| Formula | Symmetry | System | Method | Remark | Result | experiment |
|---|---|---|---|---|---|---|
| ZrMoVN3 | Imm2 | - | DFT-PBEsol | - | density of states within about 0.2 eV of the Fermi energy 0.616 states/eV per atom | - |
| NiRh5 | P-3m1, No. 164 | - | DFT-r2SCAN | - | density of states within about 0.2 eV of the Fermi energy 1.214 states/eV per atom; spin polarization near EF -9.93 %; largest local magnetic moment (spin contribution) 0.904 μ_B | - |
| Ti2HfBa3O9 | Amm2, No. 38 | -2.25% biaxial strain in the (010) plane | DFT-PBEsol | - | calculated direct band gap 2.706 eV | - |
| Fe2SrBaO6 | P4/mmm, No. 123 | spins parallel | DFT-r2SCAN | - | largest local magnetic moment (spin contribution) 3.404 μ_B | - |
| CsMg2Cd2As3 | P-4m2 | - | PET-MAD-S 1.6+D3(BJ) (machine-learned potential) | - | volume per atom 26.5 Å3/atom | - |
| Pb2TiCaO6 | P4mm, No. 99 | +1.5% biaxial strain in the (001) plane | DFT-r2SCAN | - | volume per atom 14.0 Å3/atom | - |
| Sn2Fe3Nb2 | R3m, No. 160 | - | DFT-PBEsol | - | heat of formation -0.21 eV/atom | - |
| CrZn2S4 | Ama2, No. 40 | - | rev-vdW-DF2 | - | volume per atom 21.5 Å3/atom | - |
| TaP | Cmcm, No. 63 | -1% biaxial strain in the (001) plane | SevenNet-0 (machine-learned potential) | doubtful: it relaxed to a cell whose proportions differ from the given one's by over 8% | volume per atom 15.2 Å3/atom | - |
| Pt7Rh2 | Fmmm, No. 69 | - | AM05 | - | density of states within about 0.2 eV of the Fermi energy 1.899 states/eV per atom | - |
| TiSnBr6 | C2/m, No. 12 | - | r²SCAN+D3(BJ) | - | bulk modulus 20 GPa | - |
| PbCa2Cl6 | P-31m, No. 162 | +1.5% biaxial strain in the (0001) plane, other dimensions held | r²SCAN+D3(BJ) | - | E_strained − E_unstrained 1.856 meV per atom; average in-plane stress (σxx + σyy)/2 (tensile > 0) 0.886 GPa | - |
| HfAgBaLiS4 | P-42c, No. 112 | - | MACE-MPA-0 (machine-learned potential) | - | heat of formation -1.37 eV/atom | - |
| CoRh5 | P-3m1, No. 164 | - | rVV10 | - | density of states within about 0.2 eV of the Fermi energy 1.427 states/eV per atom; spin polarization near EF -8.08 %; Hill-averaged shear modulus GH 132.6 GPa; aggregate Young's modulus Y (VRH) 334.0 GPa; elastic constant C11 438.2 GPa; elastic constant C12 143.4 GPa | - |
| GaAu2Mg | Fm-3m, No. 225 | - | PET-OMat-S (machine-learned potential) | - | bulk modulus 81 GPa | - |
| C12H4Cl4S4 | P21/c | - | HSE06+D3(BJ) | - | electron band mass 7.83 m0 | - |
| CuSrO2 | Cmmm, No. 65 | on the lattice of SrAgO2 | HLE17 | - | calculated band gap 0.00 eV | CuSrO2 (Cmcm): optical gap 1.42 eV (roughly, for light polarised along the Cu–O chains, at 300 K, by optical absorption and photoreflectance, on a single crystal) |
| C12H14N4O6Zn | P-1 | - | HSE06+D3(BJ) | - | calculated direct band gap 4.179 eV | - |
| AlInP2 | P-4m2, No. 115 | - | MACE-MPA-0 (machine-learned potential) | - | volume per atom 23.5 Å3/atom | - |
| Ni7Cu2 | P-31m | at 8 GPa | DFT-r2SCAN | - | density of states within about 0.2 eV of the Fermi energy 1.058 states/eV per atom; spin polarization near EF -70.37 %; largest local magnetic moment (spin contribution) 0.686 μ_B | - |
| CoFeB2 | Imma, No. 74 | - | DFT-PBEsol | - | heat of formation -0.44 eV/atom | - |
| HgCu2SiO4 | Pmn2_1, No. 31 | -1.5% uniaxial strain along [010] | optB88-vdW | - | E_strained − E_unstrained 0.482 meV per atom; tension-positive uniaxial stress -0.778 GPa | - |
| SnFeLaBaO6 | Pc, No. 7 | - | r²SCAN+rVV10 | not the ground state | magnetization M 0.50 μ_B/atom | - |
| CaK2Br4 | I4/mmm, No. 139 | on the lattice of Rb2CaBr4 | DD-PBE0 | - | calculated band gap 6.68 eV | - |
| SrSiCl6 | Fm-3m, No. 225 | - | DFT-r2SCAN | - | heat of formation -1.65 eV/atom | - |
| ScHfFeGe2 | C2/m | - | DFT-PBEsol | - | ΘD (elastic) 390.9 K | - |
| CuFeSr2O4 | C2/m, No. 12 | at 1.5 GPa | DFT-HSE06 | - | calculated band gap 2.52 eV | - |
| MgCd3S2Se2 | R3m | +2% biaxial strain in the (0001) plane | DFT-PBEsol | - | volume per atom 21.0 Å3/atom | - |
| Al4InPt5 | P4/mmm, No. 123 | - | DFT-PBEsol | - | volume per atom 15.0 Å3/atom | - |
| Heusler AlCo2Nb | Fm-3m, No. 225 | - | WC | - | density of states within about 0.2 eV of the Fermi energy 0.318 states/eV per atom; average vF 3.331 10⁵ m/s; spin polarization near EF 67.75 %; largest local magnetic moment (spin contribution) 0.989 μ_B | ordered moment 0.67 μB (for Co) |
| PdCu | R-3m | - | PET-OMat-S (machine-learned potential) | - | energy per atom referenced to the CsCl-type structure 34.39 meV per atom | - |
| LuKTe2 | R-3m, No. 166 | - | DFT-r2SCAN | - | heat of formation -1.59 eV/atom | - |